Computed values

When GaPdSrZn (R3m, No. 160) is calculated with r2SCAN meta-GGA, the lattice constant a is 4.386 Å, the lattice constant c is 16.41 Å, the density is 5.997 g/cm³ and the mean distance to the nearest neighbour is 2.712 Å.
We ran DFT (PBEsol) on zircon-type lutetium phosphate and found that its formation energy is -3.07 eV per atom. Measurements on it find a formation enthalpy of -1956 kJ/mol (powder, 298.15 K, oxide-melt solution calorimetry).
When BiAsO4 (I41/a) is calculated with DFT (PBEsol), the calculated smallest direct gap is 2.943 eV.
We ran DFT (PBEsol) on Zn2SSe (I-42d) and found that its formation energy is -0.74 eV per atom.
We ran DFT (PBEsol) on IrNb (Cmmm, No. 65) and found that its density is 15.11 g/cm³, its mean distance to the nearest neighbour is 2.747 Å, its lattice constant a is 6.528 Å, its lattice constant b is 6.741 Å, its lattice constant c is 2.848 Å and its mean distance from the Nb site to its 11 nearest neighbours is 2.783 Å. In experiments on IrNb (L1_0, P4/mmm), the density is 15.2 g/cm³.
When rhombohedral bismuth telluride (R-3m, No. 166) is calculated with r2SCAN+D3(BJ) (remark: doubtful), the lattice thermal conductivity along the c axis at 300 K is 0.609 W/(m K). Measurements on it find a thermal conductivity of 0.7 W/(m K) (along c, 300 K, lattice part).
When M'-LuTaO4 (P2/c) (-2.4% biaxial strain in the (100) plane) is calculated with r2SCAN meta-GGA, the longest distance from Ta to its first shell of neighbours is 2.208 Å and the strain normal to the (100) plane is 1.458 %.
When BiLaO4 (I4_1/a, No. 88) (lattice parameters set to LaSbO4 values) is calculated with r2SCAN meta-GGA, the static dielectric constant is 70.0.